With DFT (r2SCAN), we obtain for hexagonal VW₂CN₂ [P6̄m2] a computed bandgap of 0.00 eV. With DFT (r2SCAN), we obtain for the (10-10) surface of Hf6AlAs2 [P-62m] (12.5 Å film) a computed bandgap of 0.00 eV. Calculations on tetragonal TaRu₃Ge₂ [P4/mmm] with hybrid DFT (HSE06) yield a computed bandgap of 0.00 eV. Calculations on orthorhombic Ta₅WMo₆ [Immm] with DFT (PBEsol) yield a computed bandgap of 0.00 eV. Calculations on the (11-20) surface of Mn4NiAuN2 [P-6m2] (4.2 Å film) with HSEsol yield a computed bandgap of 0.00 eV. With hybrid DFT (HSE06), we obtain for monoclinic Sc₄AsPSe₂ [P2/m] a computed bandgap of 0.00 eV. With hybrid DFT (HSE06), we obtain for a (110) surface slab of Ta₂W (roughly 9 Å in thickness, a {611} face of the cubic parent, outermost tungsten substituted with molybdenum) a computed bandgap of 0.00 eV. With hybrid DFT (HSE06), we obtain for the (100) surface of tetragonal Ir₈Cu [I4/mmm] (12.1 Å slab) a computed bandgap of 0.00 eV. Calculations on the (100) surface of tetragonal CaLaZn [I4mm] (9.0 Å slab) with BEEF-vdW yield a computed bandgap of 0.00 eV. Calculations on orthorhombic CoNiSi [Pnma] with HSE03 yield a computed bandgap of 0.00 eV. With DFT-LDA, we obtain for the (0001) surface of hcp Hf (10.0 Å slab) a computed bandgap of 0.00 eV. Measurements on bulk Hf (P63/mmc) find a band gap of 0 eV (a metal, no gap). With hybrid DFT (HSE06), we obtain for the (010) surface of orthorhombic BaMnF₄ [Cmc2₁] (7.5 Å slab) (remark: not the ground state) a computed bandgap of 4.51 eV. Calculations on the (110) surface of cubic TiPdNiAl [F4̄3m] (6.4 Å slab) with hybrid DFT (HSE06) yield a computed bandgap of 0.00 eV. Calculations on tetragonal MnFe₂Pt₂Ni [P4/mmm] with vdW-DF2 (remark: not the ground state) yield a computed bandgap of 0.00 eV. Calculations on monoclinic HfNbCoSi₂ [C2/m] with hybrid DFT (HSE06) yield a computed bandgap of 0.00 eV. With hybrid DFT (HSE06), we obtain for the (110) surface of tetragonal Hf₅Ru₄Ni [P4/mmm] (9.0 Å slab) a computed bandgap of 0.00 eV. With rev-vdW-DF2, we obtain for the (100) surface of orthorhombic Rb₂CuTaS₄ [Fddd] (6.9 Å slab) a computed bandgap of 0.00 eV. With DFT-LDA, we obtain for the (100) surface of HfTiCu3 [P4/nmm] (4.8 Å film) a computed bandgap of 0.00 eV. With AM05, we obtain for monoclinic YSc₂InN₄ [C2/m] a computed bandgap of 0.86 eV. Calculations on the (101̄0) surface of hexagonal EuHgPb [P6₃mc] (4.3 Å slab) with hybrid DFT (HSE06) yield a computed bandgap of 0.00 eV. With hybrid DFT (HSE06), we obtain for the (100) surface of tetragonal Nb₈In [I4/mmm] (19.7 Å slab) a computed bandgap of 0.00 eV. Calculations on the (100) surface of tetragonal Rb₃Mn₂Br₇ [I4/mmm] (7.9 Å slab) with HISS (remark: not the ground state) yield a computed bandgap of 3.78 eV. Calculations on Cd4SSeTe2 [Pmmm] with hybrid DFT (HSE06) yield a computed bandgap of 0.00 eV. With HISS, we obtain for the (100) surface of Pb5SSe2Te2 [I4mm] (9.3 Å film) a computed bandgap of 1.25 eV.